DFT results

Experiment gives unstrained CuBr (γ, F-43m) a density of 5.132 g/cm³ (289 K, pycnometry). According to PBE+D3(BJ), copper monobromide-IV (+1.5% isotropic strain within the (001) plane) (remark: doubtful: the cell may not be fully relaxed) has a lattice constant c of 5.672 angstrom, a volumetric mass density of 5.657 g/cm³, a ⟨dNN⟩ of 2.509 angstrom, a minimum distance from Cu to its nearest neighbors of 2.509 angstrom and a relative change in the (001) interplanar spacing of -1.196 %.
According to DFT (PBEsol), BaFe2S4 (space group P6322, #182) (+2% uniaxial deformation along [11-20]) has a lattice constant c of 10.93 angstrom, a volumetric mass density of 3.613 g/cm³, a ⟨dNN⟩ of 2.323 angstrom, a minimum distance from Ba to its nearest neighbors of 3.311 angstrom, a longest Ba–X distance (X = first-shell neighbor) of 3.521 angstrom and a strain averaged over the two transverse directions of -0.562 %.
According to r2SCAN meta-GGA, hafnium zirconate (space group P-4m2, #115) (-1.5% isotropic strain within the (100) plane) has a lattice constant c of 5.137 angstrom, a volumetric mass density of 8.401 g/cm³, a ⟨dNN⟩ of 2.066 angstrom, a minimum distance from Zr to its nearest neighbors of 2.060 angstrom, a longest Zr–X distance (X = first-shell neighbor) of 2.088 angstrom and a relative change in the (100) interplanar spacing of 1.209 %.
At the DFT (PBEsol) level, Hg5Se4Te (space group I-4m2, #119) (+1.5% uniaxial deformation along [100]) shows a lattice constant c of 30.51 angstrom, a volumetric mass density of 7.952 g/cm³, a ⟨dNN⟩ of 2.685 angstrom, a minimum distance from Se to its nearest neighbors of 2.669 angstrom, a longest Se–X distance (X = first-shell neighbor) of 2.682 angstrom and a strain averaged over the two transverse directions of -0.560 %.
At the r2SCAN meta-GGA level, ScPb2SbO6 (space group P4/mmm, #123) (+1.2% isotropic strain within the (100) plane) shows a lattice constant c of 4.121 angstrom, a volumetric mass density of 8.280 g/cm³, a ⟨dNN⟩ of 2.160 angstrom, a minimum distance from Sc to its nearest neighbors of 2.061 angstrom, a longest Sc–X distance (X = first-shell neighbor) of 2.111 angstrom and a relative change in the (100) interplanar spacing of -0.883 %.
Experiment gives unstrained SrRuO3 (orthorhombic, Pnma) a density of 6.484 g/cm³. At the DFT (PBEsol) level, monostrontium ruthenate (space group I4/mcm, #140) (+2.4% uniaxial deformation along [100]) shows a lattice constant c of 7.861 angstrom, a volumetric mass density of 6.541 g/cm³, a ⟨dNN⟩ of 2.088 angstrom, a minimum distance from Ru to its nearest neighbors of 1.965 angstrom, a longest Ru–X distance (X = first-shell neighbor) of 1.987 angstrom and a strain averaged over the two transverse directions of -0.759 %.
At the r2SCAN meta-GGA level, RbWAs2F (space group P4/mmm, #123) (remark: doubtful) shows a lattice constant c of 4.474 angstrom.
At the DFT (PBE) level, Pb2SSe (space group R-3m, #166) (+1.2% isotropic strain within the (10-10) plane) shows a lattice constant c of 21.41 angstrom, a volumetric mass density of 7.540 g/cm³, a ⟨dNN⟩ of 3.038 angstrom, a minimum distance from Se to its nearest neighbors of 3.103 angstrom, a longest Se–X distance (X = first-shell neighbor) of 3.113 angstrom and a relative change in the (10-10) interplanar spacing of -1.054 %.
According to DFT (PBE), W3MoO12 (space group P4, #75) (-3% isotropic strain within the (001) plane) (remark: doubtful) has a lattice constant c of 8.303 angstrom, a minimum distance from W to its nearest neighbors of 1.730 angstrom and a relative change in the (001) interplanar spacing of 2.221 %.
At the DFT (PBEsol) level, Ba2ZrNbO6 (space group P4/mmm) (-0.8% biaxial strain in the (100) plane) shows a lattice constant c of 8.200 angstrom, a volumetric mass density of 6.625 g/cm³, a ⟨dNN⟩ of 2.206 angstrom, a minimum distance from Zr to its nearest neighbors of 2.046 angstrom, a longest Zr–X distance (X = first-shell neighbor) of 2.098 angstrom and a relative change in the (100) interplanar spacing of 0.473 %.
According to DFT (PBE), InAlGa2O6 (space group R3) (+2% uniaxial strain along [1-100]) has a lattice constant c of 13.77 angstrom, a volumetric mass density of 5.918 g/cm³, a ⟨dNN⟩ of 1.956 angstrom, a minimum distance from In to its nearest neighbors of 2.104 angstrom and a longest In–X distance (X = first-shell neighbor) of 2.321 angstrom.
At the DFT (PBEsol) level, LaYAl2O6 (space group I-42m, #121) (-1.6% uniaxial deformation along [100]) shows a lattice constant c of 7.578 angstrom, a volumetric mass density of 6.073 g/cm³, a ⟨dNN⟩ of 1.987 angstrom, a minimum distance from Y to its nearest neighbors of 2.326 angstrom, a longest Y–X distance (X = first-shell neighbor) of 2.635 angstrom and a strain averaged over the two transverse directions of 0.371 %.
According to r2SCAN meta-GGA, SrBaZr2O6 (space group P4/mmm, #123) (-0.75% uniaxial deformation along [100]) has a lattice constant c of 8.368 angstrom, a volumetric mass density of 5.756 g/cm³, a ⟨dNN⟩ of 2.250 angstrom, a minimum distance from Ba to its nearest neighbors of 2.946 angstrom, a longest Ba–X distance (X = first-shell neighbor) of 2.996 angstrom and a strain averaged over the two transverse directions of 0.151 %.
According to DFT (PBE), YScInAlO6 (space group R3, #146) (+3% uniaxial deformation along [1-100]) has a lattice constant c of 14.19 angstrom, a volumetric mass density of 5.062 g/cm³, a ⟨dNN⟩ of 2.024 angstrom, a minimum distance from O to its nearest neighbors of 1.932 angstrom, a longest O–X distance (X = first-shell neighbor) of 2.438 angstrom and a strain averaged over the two transverse directions of -1.019 %.
According to DFT (PBE), Ga2NSb (space group P3m1, #156) (remark: doubtful) has a lattice constant c of 34.40 angstrom.
According to r2SCAN meta-GGA, Pt6Ge2Si (space group P-6, #174) (-2.4% isotropic strain within the (11-20) plane) has a lattice constant c of 3.497 angstrom, a volumetric mass density of 16.34 g/cm³, a ⟨dNN⟩ of 2.444 angstrom, a minimum distance from Pt to its nearest neighbors of 2.371 angstrom, a longest Pt–X distance (X = first-shell neighbor) of 3.006 angstrom and a relative change in the (11-20) interplanar spacing of 4.774 %.
According to DFT (PBEsol), TiBiRu2O6 (space group R3, #146) (+3% isotropic strain within the (11-20) plane) has a lattice constant c of 15.60 angstrom, a volumetric mass density of 7.874 g/cm³, a ⟨dNN⟩ of 2.011 angstrom, a minimum distance from Bi to its nearest neighbors of 2.194 angstrom, a longest Bi–X distance (X = first-shell neighbor) of 2.291 angstrom and a relative change in the (11-20) interplanar spacing of -4.344 %.
According to DFT (PBEsol), ZrTaC2 (space group R-3m, #166) (remark: doubtful) has a lattice constant c of 15.82 angstrom.
According to DFT (PBE), CoTiSn (space group P63/mmc) (+1.5% biaxial strain in the (10-10) plane) has a lattice constant c of 5.616 angstrom, a volumetric mass density of 7.830 g/cm³, a ⟨dNN⟩ of 2.639 angstrom, a minimum distance from Co to its nearest neighbors of 2.554 angstrom, a longest Co–X distance (X = first-shell neighbor) of 2.963 angstrom and a relative change in the (10-10) interplanar spacing of -1.499 %.
According to DFT (PBEsol), cadmium zirconate (space group R3c, #161) (+1% isotropic strain within the (10-10) plane) has a lattice constant c of 14.65 angstrom, a volumetric mass density of 6.409 g/cm³, a ⟨dNN⟩ of 2.093 angstrom, a minimum distance from Zr to its nearest neighbors of 2.057 angstrom, a longest Zr–X distance (X = first-shell neighbor) of 2.178 angstrom and a relative change in the (10-10) interplanar spacing of -0.949 %.
Experimentally, Ge (P63/mmc) has a = 3.986, c = 6.577 Å (nanostructure, synchrotron X-ray diffraction). Experimentally, unstrained Ge (Fd-3m) has a density of 5.36 g/cm³ (298 K). At the DFT (PBEsol) level, hexagonal-diamond germanium (space group P63/mmc, #194) (-1.6% isotropic strain within the (10-10) plane) shows a lattice constant c of 6.501 angstrom, a volumetric mass density of 5.380 g/cm³, a ⟨dNN⟩ of 2.437 angstrom, a minimum distance from Ge to its nearest neighbors of 2.437 angstrom, a longest Ge–X distance (X = first-shell neighbor) of 2.451 angstrom and a relative change in the (10-10) interplanar spacing of 0.771 %.
At the DFT (PBE) level, Sr2HfRuO6 (space group P4/mmm) (-2.4% biaxial strain in the (100) plane) shows a lattice constant c of 3.959 angstrom, a volumetric mass density of 7.082 g/cm³, a ⟨dNN⟩ of 2.147 angstrom, a minimum distance from Sr to its nearest neighbors of 2.792 angstrom, a longest Sr–X distance (X = first-shell neighbor) of 2.920 angstrom and a relative change in the (100) interplanar spacing of 2.070 %.
At the PBE+D3(BJ) level, Na4SrS2F2 (space group P4/mmm, #123) (remark: doubtful) shows a lattice constant c of 12.77 angstrom.
At the DFT (PBEsol) level, PbSn4Te5 (space group I4/mmm, #139) (+2% uniaxial deformation along [100]) shows a lattice constant c of 31.59 angstrom, a volumetric mass density of 6.883 g/cm³, a ⟨dNN⟩ of 3.141 angstrom, a minimum distance from Sn to its nearest neighbors of 3.127 angstrom, a longest Sn–X distance (X = first-shell neighbor) of 3.176 angstrom and a strain averaged over the two transverse directions of -0.607 %.